Relaxed structures from a DFT study of interstitial C in LiTaO3 (R3c)

They can include metastable forms and reference structures, such as a clean host or a free molecule. Learned potentials proposed many of the starting structures, and made any amorphous part.

A periodic cell (CLi16O48Ta16, charge -2), relaxed in DD-RSH-CAM with forces of up to 0.33 eV/Å left:
81
Lattice="5.1374 -8.8982 0 -5.1374 -8.8982 0 -5.1374 -2.9661 -9.201" pbc="T T T"
Li -5.189 -11.801 -9.16
Li -2.636 -7.368 -9.193
Li -2.513 -16.257 -9.126
Ta -5.156 -14.819 -8.468
Ta -2.567 -10.387 -8.451
Ta -7.725 -10.295 -8.507
Ta -5.172 -5.798 -8.348
O -4.285 -4.157 -7.879
O -1.752 -15.041 -7.578
O -4.201 -19.387 -7.495
O -4.186 -16.11 -7.474
O -6.787 -15.04 -7.49
O -4.562 -13.277 -7.481
O -1.55 -11.692 -7.505
O -6.716 -11.611 -7.512
O -4.203 -10.59 -7.483
O -1.971 -8.855 -7.476
O -7.099 -8.794 -7.514
O -4.136 -7.127 -7.458
Li -7.642 -13.286 -6.988
Li -5.177 -8.847 -6.888
Li -2.669 -13.289 -6.836
Li -0.02 -8.912 -6.818
Ta 0.098 -11.91 -6.278
Ta -5.183 -11.829 -6.157
Ta -2.562 -7.409 -6.154
Ta -2.616 -16.269 -6.14
O -0.176 -13.857 -6.01
O -3.566 -17.604 -5.188
O -3.308 -14.823 -5.168
C -1.065 -13.286 -5.169
O -6.163 -13.137 -5.188
O -5.816 -10.29 -5.203
O -0.552 -10.322 -5.201
O -3.614 -8.686 -5.199
O -6.119 -7.623 -5.19
O -0.931 -7.646 -5.208
O -3.457 -3.174 -5.203
O -3.612 -12.003 -5.149
O -3.084 -5.923 -5.113
Li -2.496 -10.379 -4.588
Li 2.531 -10.36 -4.6
Li 0.01 -5.901 -4.462
Li -5.05 -6.055 -4.45
Ta -2.516 -13.28 -3.936
Ta -5.178 -8.898 -3.857
Ta -0.026 -8.915 -3.886
Ta -2.568 -4.436 -3.847
O -1.664 -17.998 -2.88
O -4.271 -13.619 -2.862
O 0.925 -13.566 -2.905
O -2 -11.716 -2.894
O 0.999 -10.207 -2.891
O -4.185 -10.149 -2.863
O -1.654 -9.109 -2.929
O 0.582 -7.398 -2.867
O -4.573 -7.342 -2.916
O -1.959 -2.908 -2.862
O -1.619 -14.638 -2.754
O -1.582 -5.713 -2.846
Li -0.059 -11.87 -2.6
Li 2.499 -7.381 -2.277
Li -2.573 -7.409 -2.238
Li 0.024 -2.986 -2.16
Ta -0.084 -14.8 -1.563
Ta 2.535 -10.376 -1.558
Ta 0.027 -5.847 -1.555
Ta -2.587 -10.363 -1.548
O -3.167 -8.745 -0.697
O -0.998 -16.133 -0.55
O -0.651 -13.27 -0.572
O -3.615 -11.648 -0.614
O 1.538 -11.65 -0.565
O 1.933 -8.841 -0.586
O -1.025 -7.179 -0.577
O 1.634 -6.16 -0.552
O -3.536 -6.096 -0.6
O -0.983 -1.693 -0.58
O -0.985 -10.557 -0.545
O -0.555 -4.341 -0.529
Li -5.077 -8.895 -0.08
